Task: estimate the PBE+D3 result for alpha-cadmium sulphate.
Answer: calculated widest gap near the Fermi level 3.379 eV and calculated gap between filled and empty levels 3.379 eV

Task: estimate the GGA-PBE result for the (1 0 0) surface plane of CoPdGe2 (Pmn21) (film 8.5 angstroms in thickness) (remark: doubtful: it includes the strain energy of another functional's geometry).
Answer: surface energy 1.43 J/m²

Task: estimate the PET-OMat-S+D3(BJ) (machine-learned potential) result for the (1 1 0) surface plane of titania(B) (film 3.6 angstroms in thickness).
Answer: surface energy 0.74 J/m²
In experiments on TiO2 (rutile, P42/mnm), the mean surface energy is 2.2 J/m² (anhydrous surface).

Q: What does WC give for L12 NbRu3?
A: The density of states within about 0.4 eV of the Fermi level is 1.112 states/eV per atom.

Task: estimate the GGA-PBEsol result for lithium orthoantimonate (I4/mmm).
Answer: volume 9.2 Å³ per atom
In experiments on Li3SbO4 (P2/c), the volume is 9.49 Å³/atom (293 K, diffraction).

Q: What does PBE+D3 give for a sheet of InSe (R3m) (1 layer)?
A: The ionization energy is 5.98 eV.

Q: What does MACE-MPA-0 (machine-learned potential) give for GeSn3O8 (Immm)?
A: The formation energy is -1.79 eV per atom.

Q: What does r²SCAN give for CsSnICl2 (P4/mmm)?
A: The calculated band gap is 0.53 eV.

Task: estimate the PET-MAD-S 1.6 (machine-learned potential) result for SnSSe (P3m1) (remark: doubtful: it includes the strain energy of another functional's geometry).
Answer: formation energy -0.44 eV per atom

Q: What does PET-OMat-S (machine-learned potential) give for La2Pd4Zn3Ge3 (P6/mmm)?
A: The formation energy is -0.64 eV per atom.

Task: estimate the HSE06@PBE result for the (0001) surface plane of α-quartz silicon dioxide (P3221) (film 9.1 angstroms in thickness).
Answer: ionization energy 9.73 eV
When SiO2 (amorphous) is measured, the ionisation energy is 9.4 eV.

Task: estimate the GGA-PBEsol result for a neutral native Ga interstitial (Ga(i)) in gallium(III) phosphide (supercell of 32 atoms) (remark: doubtful).
Answer: net spin moment of the cell 0.333 μB and largest spin moment on one atom 0.010 μB

Task: estimate the GGA-PBEsol result for the (001) surface of Co2Cu2Al (I4/mmm) (14.6 Å film) (remark: doubtful: it includes the strain energy of another functional's geometry).
Answer: surface energy 2.15 J/m²

Q: What does GGA-PBEsol give for the (0 1 0) surface plane of TiTa2NbO8 (Imm2) (film 10.3 angstroms in thickness)?
A: The surface energy is 0.81 J/m².

Q: What does r²SCAN give for the (11-20) surface plane of scandium aluminate (R3c) (film 10.1 angstroms in thickness)?
A: The calculated smallest direct gap is 4.428 eV.

Q: What does PBE+D3(BJ) give for a sheet of InGaS2 (P63mc) (3 layers)?
A: The cleavage energy is 0.31 J/m².

Task: estimate the revPBE result for Y2ZnHg (Fm-3m).
Answer: volume 25.1 Å³ per atom

Q: What does HSE give for Pb-site In (In(Pb)) (site 3 of 3) in Pb3ZrTi2O9 (P4mm) (sublattice concentration 1/6)?
A: The calculated widest gap near the Fermi level is 0.355 eV and the calculated gap between filled and empty levels is 0.000 eV.

Task: estimate the AM05 result for TaNb2N3 (Pmn21).
Answer: density of states within about 0.4 eV of the Fermi level 0.107 states/eV per atom

Q: What does GGA-PBEsol give for a sheet of Hf3VSe8 (remark: doubtful)?
A: The work function is 5.26 eV.

Task: estimate the PBEsol+D3(BJ) result for the (0001) surface plane of corundum-type indium(III) oxide (film 4.8 angstroms in thickness).
Answer: electron affinity 4.45 eV
Experimentally, In2O3 (Ia-3) has an electron affinity of 4.5 eV.

Task: estimate the GGA-PBEsol result for Fe2Ni3Zn (P4/mmm).
Answer: formation energy -0.11 eV per atom

Task: estimate the DFT-LDA result for Ge-site Bi (Bi(Ge)) in zirconium germanate (P4/nbm) (sublattice concentration 1/4).
Answer: calculated widest gap near the Fermi level 2.111 eV and calculated gap between filled and empty levels 0.000 eV

Q: What does GGA-PBEsol give for a neutral Ti vacancy in pyrophanite (MnTiO3) (R-3) (40-atom cell)?
A: The net spin moment of the cell is 1.999 μB and the largest spin moment on one atom is 4.237 μB.